[r2SCAN+D3(BJ)] Al4P3As (Amm2), -4.5% biaxial strain in the (010) plane, other dimensions held: calculated smallest direct gap = 1.180 eV
[HSE] In4Al2AsSb5 (P3m1), -2% biaxial strain in the (0001) plane: calculated band gap = 0.3 eV
[GGA-PBEsol] intermetallic MnNi7 (Fm-3m), -1.5% biaxial strain in the (001) plane: net magnetic moment = 1.0 μB per atom
[SevenNet-0 (machine-learned potential)] Ca2GaIO6 (R3): elastic constant C44 = 25.23 GPa, Poisson's ratio (Hill average) = 0.280, longitudinal speed of sound in a polycrystal = 4.743 km/s, transverse speed of sound in a polycrystal = 2.623 km/s, elastic Debye temperature = 350.2 K
[r²SCAN] intermetallic Ir2AgZn3 (Cmmm) (remark: without LO-TO splitting): highest zone-center phonon frequency = 229 cm⁻¹
[GGA-PBEsol] Sr2Co2GaGe (P4mm): density = 5.504 g/cm³, mean distance to the nearest neighbour = 2.611 Å, lattice constant a = 4.092 Å, lattice constant c = 7.845 Å, mean distance from the Co site to its 4 nearest neighbours = 2.356 Å
[GGA-PBEsol] zinc vanadium germanide (ZnVGe) (P4/nmm): lowest optical phonon at the zone centre (negative if imaginary) = 94.57 cm⁻¹, resistivity from phonons at 300 K (in the basal plane) = 25.43 μΩ cm, resistivity from phonons at 300 K (along c) = 88.56 μΩ cm, electron-phonon coupling constant λ = 0.421, electrons' mean free path at 300 K = 4.452 nm
[PET-OMAD-S (machine-learned potential)] tin lead germanide (SnPbGe2) (Pmc21), -1.6% biaxial strain in the (001) plane: energy relative to the unstrained cell = 4.245 meV/atom, mean in-plane stress, positive in tension = -1.468 GPa
[r2SCAN+D3(BJ)] sulfuric anhydride (SO3) (P21/c), +2% biaxial strain in the (010) plane: longest distance from O to its first shell of neighbours = 1.631 Å, strain normal to the (010) plane = -0.240 %
[DFT-LDA] indium(II) telluride (InTe) (Fm-3m), -2.4% biaxial strain in the (111) plane: density of states within about 0.2 eV of the Fermi level = 0.421 states/eV per atom, mean Fermi velocity = 10.82 10⁵ m/s, energy relative to the unstrained cell = 7.838 meV/atom, mean in-plane stress, positive in tension = -1.788 GPa
[vdW-DF3-opt2] magnesium thioaluminate (MgAl2S4) (R-3m): lowest optical phonon at the zone centre (negative if imaginary) = 57.65 cm⁻¹
[r²SCAN] Hf2Pt2AlSb (I-42d) (remark: without LO-TO splitting): highest zone-center phonon frequency = 304 cm⁻¹
[PET-MAD-S 1.6 (machine-learned potential)] PdCu (R-3m): volume = 13 Å³ per atom [measured: PdCu (Pm-3m): volume 13.34 Å³/atom (diffraction)]
[rVV10+SOC] HfMoSe2Te2 (P-6m2), on the lattice of TiMoSe2Te2: density of states within about 0.2 eV of the Fermi level = 0.571 states/eV per atom
[GGA-PBEsol] tin germanide (SnGe3) (P3m1), -2% uniaxial strain along [11-20]: calculated band gap = 0.0 eV
[r²SCAN] SnZn3Se2Te2 (Amm2): static dielectric constant = 17
[LAK] hafnium ruthenium silicide (HfRuSi) (Pnma) (remark: doubtful: it includes the strain energy of another functional's geometry): formation energy = -1.0 eV per atom
[GGA-PBEsol] intermetallic LaPd4Pt (Cmmm) (remark: without LO-TO splitting): highest zone-center phonon frequency = 266 cm⁻¹
[PET-OMat-S (machine-learned potential)] vanadium palladium selenide (VPd3Se4) (P-43m): shear modulus (Hill average) = 10.07 GPa, Young's modulus (Hill average) = 27.38 GPa, elastic constant C11 = 56.75 GPa, elastic constant C12 = 20.28 GPa, elastic constant C44 = 6.62 GPa, Poisson's ratio (Hill average) = 0.359
[LAK] intermetallic Pd2InSn (P4/mmm), on the lattice of Pd2InAl (remark: doubtful): mean Fermi velocity = 8.204 10⁵ m/s
[r²SCAN] CuAl3As2Se2 (P-4m2): static dielectric constant = 10
[MACE-MPA-0 (machine-learned potential)] intermetallic Ba2CdCu (R3m): shear modulus (Hill average) = 5.06 GPa, Young's modulus (Hill average) = 12.92 GPa, elastic constant C11 = 22.69 GPa, elastic constant C12 = 9.11 GPa, elastic constant C13 = 4.08 GPa, elastic constant C33 = 12.55 GPa
[HSE] L12 Pt3In (Pm-3m), +3.6% uniaxial strain along [001]: lowest optical phonon at the zone centre (negative if imaginary) = 94.64 cm⁻¹
[PET-OMAD-S (machine-learned potential)] zirconium titanium carbide (ZrTiC) (C2/m) (remark: doubtful: this method may have relaxed the cell to another structure than the given one): volume = 15 Å³ per atom
[PET-OMAD-S (machine-learned potential)] ScHfCuZn (P4mm): lowest optical phonon at the zone centre (negative if imaginary) = 113.8 cm⁻¹
[GFN1-xTB (tight binding)] tin lead silicide (Sn2PbSi5) (P-42m), -0.75% uniaxial strain along [001] (remark: without LO-TO splitting): highest zone-center phonon frequency = 417 cm⁻¹
[r2SCAN+rVV10] NbWSe2Te2 (P3m1) (remark: without LO-TO splitting): highest zone-center phonon frequency = 292 cm⁻¹
[RPA@r2SCAN] sodium lithium oxide (NaLi5O6) (Cm): formation energy = -1.5 eV per atom
[PBEsol+DMFT] Na2TiTeO6 (R3): largest lasting moment of a d shell in the paramagnet = 0.000 μB, largest instantaneous moment of a d shell = 1.149 μB
[HSE] intermetallic NbMn4Mg (F-43m) (remark: without LO-TO splitting): highest zone-center phonon frequency = 375 cm⁻¹
[GGA-PBEsol] Lu2NO (R-3m): resistivity at 300 K = 12 μΩ cm
[GGA-PBEsol] BaBeGeO4 (Cm): mean electron effective mass = 0.46 electron masses